First-principles data

DFT (PBEsol) run on Lu₂ScAlO₆ in I4/m, at 4 gigapascals finished: average volume per atom = 10.6 Å^3/atom
MACE-MPA-0 (machine-learned potential) run on NaYC2O6 in C2 finished: average volume per atom = 12.5 Å^3/atom
DFT (PBEsol) run on orthorhombic indium(II) sulfide finished: average volume per atom = 23.1 Å^3/atom; vs expt.: volume = 23.29 Å³/atom (diffraction)
DFT (PBE) run on PdTeSe in C2/m finished: average volume per atom = 22.8 Å^3/atom
DFT (PBE) run on potassium hexachlorotantalate(IV) in Fm3̄m finished: average volume per atom = 27.0 Å^3/atom; vs expt.: volume = 27.72 Å³/atom (293 K, diffraction)
DFT-LDA run on ordered MgS₀.₂Se₀.₄Te₀.₄ in Imm2 finished: average volume per atom = 27.8 Å^3/atom
r2SCAN+D4 run on cadmium(II) telluride finished: average volume per atom = 34.8 Å^3/atom; vs expt.: volume = 34.01 Å³/atom (diffraction)
DFT (PBEsol) run on hexagonal La2O3 in P-3m1, +3% uniaxial strain along [11-20] finished: average volume per atom = 16.0 Å^3/atom; vs expt.: unstrained La2O3 (Ia-3): volume = 18.62 Å³/atom (diffraction)
PBE+D3(BJ) run on CrVS4 in P2/m, -2% biaxial strain in the (001) plane finished: average volume per atom = 15.8 Å^3/atom
DFT (PBEsol) run on Fe₂Sn in Cmmm finished: average volume per atom = 14.0 Å^3/atom; vs expt.: Fe2Sn (P63/mmc): volume = 13.45 Å³/atom (diffraction)
DFT (PBE) run on La₆PbSn in P4/mmm finished: average volume per atom = 32.6 Å^3/atom
rev-vdW-DF2 run on RbPb₂AsBr₂ in P6̄m2 finished: average volume per atom = 34.7 Å^3/atom
AM05 run on rock-salt hafnium(IV) carbide finished: average volume per atom = 12.2 Å^3/atom
DFT (PBEsol) run on TiCr₃O₆ in R3 finished: average volume per atom = 9.5 Å^3/atom
r2SCAN+D3(BJ)-ATM run on KBa4P3O in I4/mcm finished: average volume per atom = 29.1 Å^3/atom
PET-MAD-S 1.6 (machine-learned potential) run on Ta₂Nb₃CN₄ in Cm finished: average volume per atom = 11.0 Å^3/atom
rVV10 run on WTe₃O₁₂ in Pmm2 finished: average volume per atom = 12.4 Å^3/atom
PBE+D3(BJ) run on Sb2S3 in C2/m finished: average volume per atom = 23.8 Å^3/atom; vs expt.: Sb2S3 (Pnma): volume = 24.38 Å³/atom (293 K, diffraction)
SevenNet-0 (machine-learned potential) run on Ba₂ZrPbO₆ in P4/mmm finished: average volume per atom = 15.9 Å^3/atom
DFT-LDA run on RbInS2 in I-42d, at 3 GPa finished: average volume per atom = 25.5 Å^3/atom; vs expt.: RbInS2 (C2/c) at ambient pressure: volume = 29.33 Å³/atom (diffraction)
AM05 run on ordered Hf₀.₅Zr₀.₅O₂ in Pc, under uniaxial strain of +1% in the [010] direction finished: average volume per atom = 11.1 Å^3/atom
DFT-LDA run on TiMo₂Si₆ in C222 finished: average volume per atom = 13.2 Å^3/atom
DFT (PBE) run on ordered Na₀.₂₅Li₀.₇₅Ta₀.₅Nb₀.₅O₃ in Cm, biaxial ε∥ = -1.5%, (001) plane finished: average volume per atom = 14.8 Å^3/atom
AM05 run on ScAlN2 in P3m1 finished: average volume per atom = 12.3 Å^3/atom